Compound	Symmetry	observed	Theory	Volume per atom [Å3/atom]
monoclinic V2MoO5	P21/c	-	r2SCAN+U	10.6
NbPTe3Se	P-1	-	r2SCAN+rVV10	27.2
monoclinic Ba2Zn3Se5	Cm	-	r²SCAN	27.7
monoclinic InTaF8	P21/c	-	r2SCAN+rVV10	15.7
triclinic BaW2Te5	P-1	-	r²SCAN	31.6
monoclinic BeGe2P2	C2	-	r2SCAN+rVV10	18.4
tetragonal FeSc2TaS6	I41/amd	-	r2SCAN+rVV10	20.6
Th4Zr3MoSb4	C2/m	-	r²SCAN	26.4
MgCoSb6	Pmmm	-	r2SCAN+rVV10	26.7
tetragonal CoVWN4	P4122	-	r²SCAN	10.2
NiSn2O5	Pmn21	-	r2SCAN+U+rVV10	11.4
monoclinic CaY2Po4	P2/c	-	r2SCAN+rVV10	36.6
cubic YCu3O6	Ia-3	-	r²SCAN	11.4
LiFe2F6	P42nm	volume = 11.34 Å³/atom (diffraction)	r2SCAN+U	11.2
cubic Zr4BN3	Pm-3m	-	r²SCAN	12.6
tetragonal YMn2AlGe	I4mm	-	r²SCAN	18.4